DFT results

DSH gives InAl$_{2}$PAs$_{2}$ (Imm2, No. 44) (at 1 GPa) a calculated lowest direct band-gap energy E$_{dir}$ of 2.528 eV. r²SCAN+SOC gives ordered Si$_{0.3}$Ge$_{0.7}$ (R3m, No. 160) (+1% biaxial strain in the (0001) plane) a calculated lowest direct band-gap energy E$_{dir}$ of 0.542 eV. Experimentally, Zn0.75Mg0.25S (alloy, P63mc) has a band gap of 3.95 eV (film, 300 K, optical transmission). evGW0@PBEsol gives MgZn3S4 (P-43m) (-4.5% biaxial strain in the (001) plane, other dimensions held) a calculated lowest direct band-gap energy E$_{dir}$ of 4.114 eV. PBEsol predicts that Ba$_{6}$Se$_{3}$TeS$_{2}$ (C2/m, No. 12) (-2% biaxial strain in the (001) plane) has a calculated lowest direct band-gap energy E$_{dir}$ of 1.561 eV. r2SCAN gives ordered In$_{0.75}$Al$_{0.25}$P$_{0.75}$As$_{0.25}$ (Cm, No. 8) a calculated lowest direct band-gap energy E$_{dir}$ of 1.208 eV. PBE0-1/3 predicts that SrCO$_{3}$ (R3m, No. 160) (-1.5% uniaxial strain along [0001]) has a calculated lowest direct band-gap energy E$_{dir}$ of 8.170 eV, a strain energy per atom of 0.650 meV/atom and a uniaxial tensile stress (negative in compression) of -0.690 GPa. BLYP gives MgCO$_{3}$ (P321, No. 150) (-2% uniaxial strain along [0001]) a calculated lowest direct band-gap energy E$_{dir}$ of 5.366 eV. Measurements on CuInS2 (I-42d) find a band gap of 1.53 eV (chalcopyrite, single crystal, 300 K, spectroscopic ellipsometry). HSE06 predicts that chalcopyrite CuInS2 (I-42d) has a calculated lowest direct band-gap energy E$_{dir}$ of 1.295 eV.